[HSE06+D3(BJ)] C15H15N3O2 (P-1), at 3 GPa: calculated smallest direct gap = 1.924 eV, hole mass (harmonic mean over directions) = 1.987 m_e
[evGW0@r²SCAN] MgCd6ZnS8 (P-42m), at 2 GPa: calculated smallest direct gap = 2.755 eV
[DD-r²SCANH] C2H7N3Se2 (P-1): calculated smallest direct gap = 2.734 eV
[hybrid DFT (HSE06)] ScSb₃Se₆ (R3̄m, rhombohedral), biaxial ε∥ = +1%, (0001) plane: calculated smallest direct gap = 0.415 eV
[hybrid DFT (HSE06)] RbAlSe2O8 (P-3m1), at 12 GPa: calculated smallest direct gap = 5.565 eV
[optB88-vdW] ordered Mg₀.₄Zn₀.₆S₀.₄Se₀.₆ (Imm2, orthorhombic), biaxial ε∥ = +2%, (010) plane: calculated smallest direct gap = 1.606 eV
[revPBE0] ordered Al₀.₈In₀.₂P₀.₄Sb₀.₆ (Imm2, orthorhombic), +1.5% strain along [001], no Poisson relaxation: calculated smallest direct gap = 2.134 eV
[DFT-LDA] BN (P-6m2), +2% uniaxial strain along [1-100]: calculated smallest direct gap = 4.218 eV; vs experiment: BN (hexagonal (h-BN), P63/mmc): smallest direct gap 6.4 eV (film, 300 K, photocurrent spectroscopy)
[GW (G0W0 from HSE06)] Hf2TiSe6 (R-3), on the lattice of Hf2ZrSe6: calculated smallest direct gap = 1.841 eV
[r²SCAN+rVV10] InBiS (C2/m, monoclinic): calculated smallest direct gap = 0.757 eV
[hybrid DFT (HSE06)] silica (SiO₂) (P2₁/c, monoclinic), biaxially strained by -2.25% in the (100) plane, cell otherwise fixed: calculated smallest direct gap = 7.487 eV, hole mass (harmonic mean over directions) = 2.968 m_e; vs experiment: unstrained SiO2 (P42/mnm): optical gap 8.75 eV (single crystal, 290 K, optical absorption threshold)
[DFT-LDA] Pb2ZrTiO6 (P4mm): calculated smallest direct gap = 1.936 eV
[BEEF-vdW] ordered Hf₀.₆Ti₀.₄SSe (Cm, monoclinic), biaxially strained by -3% in the (010) plane, cell otherwise fixed (remark: doubtful: the gap is so narrow that the bands may be crossed or inverted): calculated smallest direct gap = 0.067 eV
[SCAN+rVV10] C16H4Cl4N4 (P-1): calculated smallest direct gap = 1.802 eV
[optB86b-vdW] C₁₉H₁₅NO₆S₄ (P1̄, triclinic), under an applied pressure of 0.5 GPa: calculated smallest direct gap = 0.696 eV
[DD-r²SCANH] C₆Cl₈O₄ (P1̄, triclinic), under an applied pressure of 3 GPa: calculated smallest direct gap = 4.877 eV
[HSE06+D3(BJ)] SnBr₂O₃S₂ (P3₁21, trigonal): calculated smallest direct gap = 1.785 eV
[mBJ] La₂Y₃LuO₉ (P3m1, trigonal), -1.2% uniaxial strain parallel to [0001]: calculated smallest direct gap = 5.046 eV
[DFT (r2SCAN)] ordered CuGa₀.₅Al₀.₅O₂ (P3̄m1, trigonal), biaxial ε∥ = +1.6%, (0001) plane: calculated smallest direct gap = 2.532 eV
[DFT-LDA] Li₂HCl (R3̄m, rhombohedral), biaxial ε∥ = +1%, (0001) plane: calculated smallest direct gap = 3.755 eV
[DSH] Cs3RbOCl2 (Immm): calculated smallest direct gap = 3.811 eV
[hybrid DFT (HSE06)] Mg₂HgS₂Te (Cm, monoclinic): calculated smallest direct gap = 1.961 eV
[hybrid DFT (HSE06)] AgAlGeS₄ (I4̄, tetragonal): calculated smallest direct gap = 3.447 eV, hole mass (harmonic mean over directions) = 1.246 m_e, median energy of the optical transitions = 6.904 eV
[optB88-vdW] Nb₂Sn₃S₁₀ (C2/m, monoclinic), sheared by +1.5% between the [010] and [100] axes: calculated smallest direct gap = 0.526 eV
[r²SCAN+D3(BJ)] C4H10N2S4 (P21/c), at 2 GPa: calculated smallest direct gap = 0.625 eV
[ωB97X] Bi₃SbTe₃ (P2₁/m, monoclinic): calculated smallest direct gap = 4.196 eV
[GLLB-SC] ordered In₀.₂₅Al₀.₇₅P (Amm2, orthorhombic), cell parameters taken from GaAl₃P₄: calculated smallest direct gap = 2.394 eV
[DFT-LDA] C4H3P3 (Pc): calculated smallest direct gap = 1.981 eV
[HSE06+D3] SiSSe (Ima2, orthorhombic): calculated smallest direct gap = 3.813 eV, hole mass (harmonic mean over directions) = 1.772 m_e
[r²SCAN+D3(BJ)] W2MoS2Se2Te2 (P3m1) (remark: doubtful: the gap is so narrow that the bands may be crossed or inverted): calculated smallest direct gap = 0.257 eV
[HSE06+D3(BJ)] montroydite (HgO) (Pnma), -1.6% uniaxial strain along [010]: calculated smallest direct gap = 2.621 eV, median energy of the optical transitions = 6.840 eV
[DFT-LDA] carbon diselenide (CSe₂) (Pnma, orthorhombic): calculated smallest direct gap = 2.173 eV